We ran PBEsol+D3 on Lu3CuS3Te2 (space group P-62m) (-3% biaxial strain in the (10-10) plane) and found that its theoretical Eg (direct) is 1.267 eV.
We ran PBE+D3(BJ) on an isolated sheet of Cd2PI and found that its electron affinity χ is 3.70 eV.
When cubic KNaSbNbO6 (space group F-43m) (under biaxial strain of +1.5% in the (110) plane) is calculated with DFT-PBEsol (remark: doubtful), the electron effective mass is 0.34 mₑ.
We ran DFT-PBEsol on hexagonal V2TaMoS8 (space group P-6m2) (under biaxial strain of +0.75% in the (0001) plane) and found that its D(E) averaged from about 0.4 eV below to about 0.4 eV above EF is 0.417 states/eV per atom, its spin polarization around the Fermi energy is -17.43 % and its largest atomic spin magnetic moment is 0.955 μ_B.
We ran DFT (LDA) on Au3AgIn (space group P3m1) (+1% biaxial strain in the (0001) plane) and found that its relative change in the (0001) interplanar spacing is -0.928 %.
We ran DFT (LDA) on InS (space group P-6m2) (+3% biaxial strain in the (0001) plane) and found that its average volume per atom is 25.8 Å^3/atom. Measurements on unstrained InS (Pnnm) find a volume of 23.29 Å³/atom (diffraction).
We ran HSE06@PBE on cubic ordered Cd0.5Zn0.5In2O4 (space group F-43m) (uniaxially strained by -0.75% along [001]) and found that its theoretical bandgap is 2.59 eV.
When orthorhombic ordered Mg0.2Cd0.2Hg0.6Se (space group Imm2) is calculated with DFT-PBEsol, the mass per unit volume is 6.689 g/cm^3, the mean nearest-neighbor separation is 2.624 angstrom, the lattice parameter along the a axis is 4.321 angstrom, the unit-cell parameter b is 4.321 angstrom, the c-axis length is 30.14 angstrom and the mean bond length between the Se site and its 4 nearest neighbours is 2.634 angstrom.
When orthorhombic Mn2Fe3Co7 (space group Fmmm) is calculated with MEAM (force field), the bulk modulus B0 is 200 GPa.
When tetragonal YSc2GaN4 (space group P4/mmm) is calculated with DFT (r2SCAN), the mh* (harmonic average over directions) is 0.369 mₑ.
We ran DFT-PBE on Sc2Y2AlN5 (space group R3m) (+2.25% biaxial strain in the (0001) plane) and found that its average volume per atom is 12.7 Å^3/atom.
We ran PET-OMat-S (machine-learned potential) on tetragonal Zn2SnSe2Te (space group I4/mmm) and found that its average volume per atom is 24.5 Å^3/atom.